## V2Zn5Fe [C222], on the lattice of V2AlZn5
DFT-r2SCAN results
mean nearest-neighbour (NN) spacing: 2.649 angstrom
mean bond length between the Fe site and its 12 nearest neighbours: 2.739 angstrom

## TiPtPd [P4/nmm, no. 129]
MACE-MPA-0 (machine-learned potential) results
lowest optical-branch frequency at the BZ center (negative for an imaginary mode): 72.98 cm-1

## BaSrLaRuO₆ [R3, no. 146], +3% uniaxial strain along [11-20], other dimensions held
DFT-HSE06 results
remark: not the ground state
calculated band gap: 2.29 eV

## ZnAg₃Zr₄Bi₄ [I4mm, no. 107]
BEEF-vdW results
average volume per atom: 24.7 Å³/atom

## ZnSiN2 [P3m1], +1.5% uniaxial strain along [11-20]
DD-PBE0 results
calculated smallest direct gap: 2.011 eV

## LiGaSe₂ (lithium selenogallate) [P4̄m2, no. 115]
DFT-PBEsol results
average electron effective mass: 0.16 m_e

## MgCd₃Se₄ [P4̄3m, no. 215]
DFT-HSE06 results
formation energy: -0.93 eV atom⁻¹

## Heusler NbCo₂Al, +4.5% shear strain between [001] and [110]
DFT-r2SCAN results
remark: without LO-TO splitting
maximum zone-center phonon frequency (no LO-TO splitting): 346 cm-1

## MgSe (magnesium selenide) [P4₂/mnm, no. 136], at 3 GPa
DFT-HSE06 results
calculated smallest direct gap: 3.829 eV
observed: MgSe (zinc blende, F-43m) at ambient pressure: band gap 4.05 eV (300 K)

## YAgSeS [P3m1], 3 + 3 superlattice
DFT-r2SCAN results
formation energy: -1.50 eV atom⁻¹

## L12 TiPd3 [Pm-3m], -2% biaxial strain in the (001) plane
DFT-r2SCAN results
lowest optical-branch frequency at the BZ center (negative for an imaginary mode): 128.6 cm-1

## Tl₃VSe₃S [R3m, no. 160]
PET-OMat-S (machine-learned potential) results
formation energy: -0.57 eV atom⁻¹

## FrCsTiCl₆ [F4̄3m, no. 216]
r2SCAN+D3(BJ)-ATM results
lowest optical-branch frequency at the BZ center (negative for an imaginary mode): 48.97 cm-1
mean clamped-ion dielectric constant: 3.091
directionally averaged long-wavelength refractive index: 1.758
birefringence Δn (ne − no): 0.000

## Ta₅NbC₄ [P4/m, no. 83]
CHGNet 0.3.0 (machine-learned potential) results
average volume per atom: 12.4 Å³/atom

## CdZn₅S₄Se₂ [P3m1, no. 156]
DFT-PBEsol results
average volume per atom: 21.1 Å³/atom

## A15 Nb3Si [Pm-3n], +3% biaxial strain in the (001) plane
DFT-PBEsol results
average volume per atom: 16.9 Å³/atom
observed: unstrained Nb3Si (Pm-3m): volume 18.79 Å³/atom (diffraction)